Computed values

rhombohedral ordered Mg0.4Cd0.6S (R3m) by PET-OMAD-S (machine-learned potential) -> atomic volume 23.9 Å³ per atom
monoclinic Cu2HgIn2Se5 (Cm) by PET-OMAD-S (machine-learned potential) -> atomic volume 25.0 Å³ per atom
trigonal Cs2CoS2F (P-3m1) by SOGGA11 -> atomic volume 24.9 Å³ per atom
tetragonal lanthanum vanadate (I4_1/amd) by PET-OMAD-S+D3(BJ) (machine-learned potential) -> atomic volume 15.0 Å³ per atom; vs experiment: LaVO4 (P21/c): volume 13.90 Å³/atom (293 K, diffraction)
TaRu4Al3 (Pmmm) by PBEsol -> atomic volume 13.8 Å³ per atom
cubic Li3Tl (Fm-3m), under an applied pressure of 4.5 GPa by rVV10 -> atomic volume 16.2 Å³ per atom; vs experiment: Li3Tl (Fm-3m) at ambient pressure: volume 18.55 Å³/atom (diffraction)
rhombohedral Ta2Cr3Mn (R-3m) by MACE-MPA-0 (machine-learned potential) -> atomic volume 13.7 Å³ per atom
cubic Ti3Si (Pm-3n) by r²SCAN+rVV10 -> atomic volume 15.4 Å³ per atom
Rh2CdPb3 (Fmmm) by HSE06 -> atomic volume 23.2 Å³ per atom
monoclinic TlZnInI2Br4 (C2) by HSE06 -> atomic volume 36.4 Å³ per atom
rhombohedral Y2CoNiSe6 (R-3) by LDA -> atomic volume 18.6 Å³ per atom
WCu2In (P4/mmm) by PET-MAD-S 1.6 (machine-learned potential) -> atomic volume 15.0 Å³ per atom
trigonal CaLa2Te3 (P-3m1) by LDA -> atomic volume 31.3 Å³ per atom
trigonal Hf2N2S (P-3m1), under an applied pressure of 2 GPa by OFR2 -> atomic volume 13.8 Å³ per atom
trigonal La3Te2S (P-3m1), under an applied pressure of 4 GPa by r2SCAN -> atomic volume 29.5 Å³ per atom
trigonal Cr2MoVN4 (P3m1) by r²SCAN+rVV10 -> atomic volume 8.6 Å³ per atom